Q: What does PET-MAD-S 1.6+D3(BJ) (machine-learned potential) give for AlP [R-3m]?
A: The C44 is 29.39 GPa.

Q: What does PBEsol give for Li7AgO4 [P-43m] (in the NaLi7O4 lattice)?
A: The me* is 0.55 mₑ.

Q: What does optB86b-vdW give for MnFeRh2 [P4/mmm]?
A: The net spin moment is 0.0 μB/atom.

Q: What does PET-MAD-S 1.6 (machine-learned potential) give for Ta5NbC3 [Cm] (-1% biaxial strain in the (100) plane)?
A: The mean atomic volume is 14 Å³ per atom.

Q: What does PBE give for ordered Sc0.5Al0.5N [P4/mmm] (+3% biaxial (100) strain at constant perpendicular cell length)?
A: The wavenumber of the lowest-lying optical phonon at the Brillouin zone centre (negative if imaginary) is -142.3 cm^-1.

Task: estimate the r²SCAN+rVV10 result for ordered MgSnSe1.5S0.5 [I4/mmm] (under 1 GPa) (remark: doubtful).
Answer: density of electronic states g(E) within roughly 0.2 eV on either side of the Fermi level 0.040 states/eV per atom

Task: estimate the PBE0@PBE result for SrO [P4/nmm].
Answer: computed bandgap energy 5.6 eV
When SrO (Fm-3m) is measured, the band gap is 5.8 eV.

Task: estimate the r2SCAN result for L12 NbZn3.
Answer: mean atomic volume 15 Å³ per atom
Measurements on NbZn3 (Pm-3m) find a volume of 15.22 Å³/atom (diffraction).